Simulation summary

skippenite (Bi2Se2Te) (space group R-3m), Ru substituting for Bi, 1 in 14; DD-RSH-CAM (remark: doubtful); calculated widest gap near the Fermi level: 0.785 eV; calculated gap between filled and empty levels: 0.785 eV; largest spin moment on one atom: 0.704 μB; vs experiment: undoped Bi2Se2Te (alloy, R-3m): band gap 0.25 eV (ARPES at 10-80 K)
InNOZn (space group No. 29); mBEEF; onset of strong absorption (10 per μm): 2.237 eV; reflectance at 589 nm: 17.27 %; refractive index at 589 nm: 2.326; extinction coefficient at 589 nm: 0.429; refractive index at 193 nm: 2.074; extinction coefficient at 193 nm: 0.890
CoPTe (space group Pbca); r2SCAN+rVV10; formation energy: -0.33 eV/atom
Fe2GaRu (space group No. 216), neutral Ru vacancy defect, 32-atom simulation cell; DFT (PBEsol); density of states within about 0.4 eV of the Fermi level: 1.022 states/eV per atom; spin polarisation near the Fermi level: -3.25 %; net spin moment of the cell: 39.7 μB; largest spin moment on one atom: 2.657 μB
AlB2-type BaGa2; HISS+SOC; volume: 28.9 Å³/atom
Ba2SnTe3 (space group No. 2), substitutional I impurity at the Te site (5-fold site), 1 out of 18; DSH (remark: doubtful); calculated widest gap near the Fermi level: 1.509 eV; net spin moment of the cell: 1 μB; largest spin moment on one atom: 0.294 μB
Ag2Au5In6Sb2 (space group No. 1), neutral Sb vacancy defect (10-fold site), 30-atom cell, μi = μi(pure element); PET-OMat-S (machine-learned potential); formation energy: 0.50 eV
AtH4N (space group No. 215), (110) surface plane, 12.3 Å thick layer; SG4; ionization energy: 4.79 eV
Ir2Mo3Ni (space group No. 38); BEEF-vdW; density of states within about 0.4 eV of the Fermi level: 0.862 states/eV per atom
AlNi3Pd3Pt (space group No. 15); HSEsol (remark: doubtful); net magnetic moment: 0.40 μB/atom
Ti5Ge3O (space group P63/mcm), neutral Ge vacancy, 36-atom cell, from the pure elements; hybrid DFT (HSE06) (remark: doubtful: it includes the strain energy of another functional's geometry); formation energy: 3.62 eV
Sr2AlGeAs (space group P-1), neutral Al vacancy, 30-atom cell, from the pure elements; DFT (PBEsol); formation energy: 0.93 eV